DFT results

Mg3ZnS4 (space group P-43m) / derived from AFQMC on cohesion (with the RPA's size correction) / correlation component E_coh^corr of the cohesive energy 1.10 eV atom⁻¹
cerium chromium germanide (CeCrGe₃) (space group P6₃/mmc) / DFT (r2SCAN) / magnetic moment 0.0 Bohr magnetons per atom
cadmium zinc selenide (Cd₂ZnSe₃) (space group Cmc2₁) / HSE06+D3 / heat of formation -0.7 eV atom⁻¹
lanthanum rhodium germanide (La₂RhGe₃) (space group P6/mmm) / DFT (r2SCAN) / heat of formation -1.0 eV atom⁻¹
Hf-Tc-Fe compound Hf₆TcFe₅ (space group Immm), (013) facet, no spin / DFT (r2SCAN) / specific surface energy 2.9 J m⁻²
alpha-GaF₃ / DFT (r2SCAN) / atomic volume 12 Å^3/atom [measured: volume = 11.77 Å³/atom (293 K, diffraction)]
lithium aluminum sulfide (LiAl₅S₈) (space group P4̄2m) / DFT (r2SCAN) / atomic volume 21 Å^3/atom
titanium nickel germanide (Ti₄Ni₄Ge₇) (space group I4/mmm) / DFT (r2SCAN) / modulus of rigidity 86 GPa / Young's modulus E 219 GPa
Ba2 C3 Mg1 O9 (space group P31c) / the RPA on formation and cohesion (on r2SCAN's orbitals) / RPA atomization energy per atom 5.58 eV atom⁻¹ / ΔEf^RPA -2.36 eV atom⁻¹
scheelite-type KTcO₄, (101) facet / DFT (r2SCAN) / specific surface energy 0.2 J m⁻²
rubidium silver chloride (RbAg₂Cl₃) (space group Cmcm) / derived from G0W0 from HSE06 / ΔEg (G₀W₀ − HSE06) 1.30 eV
TiMoN2 (space group P4/mmm), (001) surface / DFT (r2SCAN) (remark: perhaps lowered by a distortion) / specific surface energy 1.2 J m⁻²
calcium magnesium oxide (CaMg₃O₄) (space group Cmmm) / DFT (r2SCAN) / heat of formation -2.9 eV atom⁻¹
Li-Ag-Au compound LiAg₅Au₄ (space group Cmmm) / DFT (r2SCAN) / heat of formation -0.2 eV atom⁻¹
Bi2NiO6 (space group P42/mnm) / r2SCAN+U / magnetic moment 0.0 Bohr magnetons per atom
Na2 O6 Te1 Zr1 (space group P2₁/c) / r2SCAN+rVV10 / atomic volume 12 Å^3/atom
BaInO3 (space group Pm-3m), (100) surface / DFT (r2SCAN) / specific surface energy 0.9 J m⁻²
lead lanthanum bromide (PbLa₂Br₂) (space group R3̄m) / r2SCAN+rVV10 / magnetic moment 0.0 Bohr magnetons per atom
Al2 Mg1 N4 Si1 (space group I4̄2m) / DD-r2SCANH / calculated VBM–CBM gap 5.5 eV
sodium calcium iodide (Na₂CaI₄) (space group Cmmm), (201) facet / r2SCAN+rVV10 / specific surface energy 0.2 J m⁻²
As2 Ca2 O7 (space group C2) / DFT (r2SCAN) / calculated lowest direct bandgap 4.48 eV
palmierite-type Ba₃(PO₄)₂ / DFT (r2SCAN) / atomic volume 15 Å^3/atom [measured: volume = 14.63 Å³/atom (300 K, diffraction)]
Sc-Ti-Ga compound ScTi₂Ga₄ (space group I4/mmm), no spin / DFT (r2SCAN) / heat of formation -0.6 eV atom⁻¹
barite (BaSO₄), (101) facet / DFT (r2SCAN) / specific surface energy 0.5 J m⁻²